First-principles data

Calculations on Mn2La3As2F7 (Imm2) (transition: Néel) with r2SCAN linear response, mean field yield a molecular-field Néel point from a linear-response calculation of 937 K. Calculations on HgTlI3 (Pnma) with r2SCAN+rVV10 yield a formation energy per atom of -0.48 eV atom⁻¹. Calculations on CoYCsS3 (Cmcm) with r2SCAN+rVV10 yield a formation energy per atom of -1.62 eV atom⁻¹. With the Hubbard-I limit (on PBEsol, with multiplets scaled to measurement), we obtain for YSmSb (I4/mmm) an unoccupied 4f level position (EF = 0) of 0.47 eV and a Ln valence from DFT+Hubbard-I of 3. Calculations on CoFe3PrSi4 (I4/mmm) with r²SCAN (remark: 4f moments left out) yield a magnetization M of 0.00 μB per atom. Calculations on Rb2SiBrF5 (Pnma) with r2SCAN+rVV10 yield a computed min. direct gap of 5.67 eV. In the lab, CrOCl (Pmmn) shows a density of 3.5 g/cm³. Calculations on CrOCl (Pmmn) with r2SCAN+U yield a density of 3.46 g/cm^3 and a ΔE vs. competing phases of 15 meV/atom. Calculations on Cr2MgO2Cl4 (P21/c) with r2SCAN+rVV10 yield a formation energy per atom of -2.11 eV atom⁻¹. Experiment gives MnCsO4 (Pnma) a volume of 19.32 Å³/atom (diffraction). With PBE, we obtain for MnCsO4 (I41/amd) a V/N of 20.7 Å³/atom. With PBEsol, at 300 K with vibrations, we obtain for TlCsO2 (R-3m) an atomic volume at 300 K with phonon contributions (PBEsol) of 18.28 Å³/atom. With r2SCAN+rVV10, we obtain for CsNa2TaSe4 (I-42m) a shear elastic modulus of 7.3 GPa and a tensile modulus of 20 GPa. Calculations on CaKSb (P63/mmc) with r2SCAN+rVV10 yield a magnetization M of 0.00 μB per atom. Calculations on Zn2AgKF6 (P4/mmm) with HSE06 yield a computed min. direct gap of 5.08 eV. With r2SCAN+rVV10, we obtain for IrNa2O4 (C2/c) a maximum local magnetic moment of 0.90 μB, a μ0M of 0.00 T and an energy of the lowest non-ferromagnetic order relative to the ferromagnetic state of -167 meV per magnetic atom. Calculations on Pb3Rh2Te3 (R-3) with r2SCAN+rVV10 yield a formation energy per atom of -0.38 eV atom⁻¹. With r²SCAN, we obtain for CoNiKSe2 (I-4m2) a magnetization M of 0.00 μB per atom.